formula  symmetry  system  theory  result  expt.
ZrTa3C4  Pmm2  -  DFT-LDA  electronic density of states near the Fermi level (within about 0.2 eV) 0.801 states/eV per atom  -
rhombohedral V$_{2}$IrNiSi$_{2}$  R3m, no. 160  -  DFT (PBEsol)  formation energy per atom -0.23 eV/atom  -
tetragonal La$_{2}$MnCoPb$_{2}$  P$\bar{4}$m2, no. 115  -  DFT (PBEsol)  net magnetization 0.75 μB/atom  -
cubic AgW  Pm$\bar{3}$m, no. 221  -  DFT (PBEsol)  V/N 16.0 Å³/atom  -
Pb2GeSe3  P3m1  P3m1 order with 17% unlike pairs  DFT (PBEsol)  crystallographic density D$_{x}$ 7.718 g cm⁻³; a 4.170 Å; c 20.69 Å  -
MgHg3ZnTe5  Imm2  +1.5% biaxial strain in the (100) plane  PET-OMAD-S (machine-learned potential)  E$_{strained}$ − E$_{unstrained}$ 2.973 meV atom⁻¹; mean biaxial stress (tension positive) 0.963 GPa  -
alumotantite (aluminum orthotantalate)  -  -2% uniaxial strain along [010]  PET-OMat-S (machine-learned potential)  V/N 10.2 Å³/atom  unstrained AlTaO4 (Pbcn): volume 10.06 Å³/atom (diffraction)
PbSi  F-43m  -  MS2  polycrystalline shear modulus in the Voigt-Reuss-Hill approximation 26.51 GPa; Young's modulus E in the Hill approximation 67.25 GPa; C$_{11}$ 73.83 GPa; C$_{12}$ 35.67 GPa; C$_{44}$ 33.04 GPa  -